DFT results

When CuPbAsO4 (#2) is calculated with HSE06, the calculated bandgap energy is 3.30 eV.

When Mg2YAs2 (#164) is calculated with r2SCAN, the ΔE_f is -1.04 eV/atom.

When SnB2TiO6 (#148) is calculated with HSE06, the ΔE_f is -2.40 eV/atom.

When NbCuCo4 (#216) is calculated with r2SCAN+rVV10, the ΔE_f is 0.00 eV/atom.

When Re2FeSn3 (#65) is calculated with PBEsol, the crystal density is 11.28 g/cc, the ⟨d_NN⟩ is 2.689 Å, the cell length a is 5.338 Å, the length of lattice vector b is 9.511 Å, the c is 4.550 Å and the mean distance between the rhenium site and the 10 closest atoms is 2.735 Å.

When Pb3HgSnTe5 (#160) is calculated with r2SCAN (remark: without LO-TO splitting), the highest optical phonon frequency at Γ is 126 cm-1.

We ran AFQMC on rock-salt BaO (#225) and found that its volume is 21.2 Å^3/atom.

We ran HSE06+D3(BJ) on hexagonal HgO (+1.5% equibiaxial strain in (11-20)) and found that its wavenumber of the lowest-lying optical phonon at the Brillouin zone centre (negative if imaginary) is 37.07 cm-1.

We ran SOGGA on YIn2Cu3O6 (#12) (remark: doubtful) and found that its hole effective mass m_h* harmonically averaged over directions is 4.394 m_e.

When NiNbVO6 (P1) is calculated with PBEsol, the wavenumber of the lowest-lying optical phonon at the Brillouin zone centre (negative if imaginary) is 104.3 cm-1.

We ran r2SCAN on CaLaAu4 (Imm2) and found that its ΔE_f is -0.83 eV/atom.

We ran r2SCAN on CoO (#160) and found that its calculated bandgap energy is 0.64 eV.

When Y6CoO12 (#148) is calculated with PBEsol, the Hill shear modulus is 54.06 GPa, the aggregate Young's modulus Y (VRH) is 145.1 GPa, the elastic stiffness c11 is 229.7 GPa, the elastic stiffness c12 is 141.8 GPa, the elastic stiffness c13 is 97.89 GPa and the elastic stiffness c33 is 246.7 GPa.

When L12 Ni3Fe (-2% uniaxial deformation along [110]) is calculated with r2SCAN, the volume is 10.7 Å^3/atom. In experiments on unstrained Ni3Fe (Pm-3m), the volume is 11.14 Å³/atom (diffraction).

When Rh2PtCu3 (#38) is calculated with PET-MAD-S 1.6 (machine-learned potential), the volume is 13.0 Å^3/atom.

When BaB2PbO6 (#148) (+3% equibiaxial strain in (10-10)) is calculated with PBEsol, the E(ε) − E(0) is 10.14 meV atom⁻¹ and the average in-plane stress (σ_xx + σ_yy)/2 (tensile > 0) is 3.902 GPa.

We ran PBEsol on Sr2ZrTiO6 (#12) (+0.8% equibiaxial strain in (001)) and found that its volume is 12.9 Å^3/atom.

When ordered Si0.3Ge0.7 (#160) is calculated with r2SCAN, the ΔE_f is 0.01 eV/atom.

When MnSnTaS6 (#156) is calculated with LDA (VWN), the density of states within about 0.2 eV of the Fermi energy is 0.329 states/eV per atom, the spin polarisation in the vicinity of the Fermi level is -32.35 % and the largest on-site spin moment is 2.878 μ_B.

We ran PBEsol on ordered PbSe0.25Te0.75 (#65) (remark: without LO-TO splitting) and found that its highest optical phonon frequency at Γ is 114 cm-1.

When BaAg2TiF8 (#10) (at 8 GPa) is calculated with optB88-vdW, the calculated minimum direct energy gap is 1.728 eV.

When NaBa4B3N6 (#229) is calculated with DD-RSH-CAM, the calculated minimum direct energy gap is 4.596 eV.

When BaPdHgIn (#160) is calculated with HSE06, the density of states within about 0.2 eV of the Fermi energy is 0.477 states/eV per atom and the avg. Fermi velocity v_F is 5.684 10⁵ m/s.

We ran LDA on CoAlSi (#11) and found that its compression modulus is 159 GPa.

We ran HSE06 on Hf4C2AsSe (#187) and found that its calculated bandgap energy is 0.00 eV.

We ran Hartree-Fock on HgZn4Se2Te3 (R3m) (+2.4% uniaxial strain along [11-20]) and found that its calculated minimum direct energy gap is 6.075 eV.

We ran MS-B86bl on zinc-blende GaN (F-43m) (+3% uniaxial strain along [111]) and found that its E(ε) − E(0) is 8.562 meV atom⁻¹ and its applied uniaxial stress (σ > 0 for tension) is 9.719 GPa.

We ran PBEsol on Sc3RhNi2 (#123) (remark: without LO-TO splitting) and found that its highest optical phonon frequency at Γ is 288 cm-1.

We ran LDA on ZrTiMo2S8 (#8) and found that its density of states within about 0.4 eV of the Fermi energy is 0.612 states/eV per atom.

When FeSi-type MnSi is calculated with PET-OMat-S (machine-learned potential), the volume is 11.6 Å^3/atom. In experiments on it, the volume is 11.84 Å³/atom (diffraction).

We ran RPA@PBEsol on AgZn2 (#164) (remark: doubtful: it includes the strain energy of another functional's geometry) and found that its ΔE_f is -0.03 eV/atom.

We ran r2SCAN on Mg4SSe2Te (#115) (+0.8% uniaxial deformation along [110]) and found that its cell length a is 4.281 Å, its c is 11.80 Å, its crystal density is 3.184 g/cc, its ⟨d_NN⟩ is 2.570 Å, its shortest center-to-vertex distance in the Se coordination polyhedron is 2.580 Å and its first-shell Se bond distance (max.) is 2.590 Å.